C14H18Cl2N6O6Pd (P-1): theory against experiment

Volume: calculated: r2SCAN+rVV10 10.1 Å³/atom | experiment: 10.84 Å³/atom (233 K, diffraction)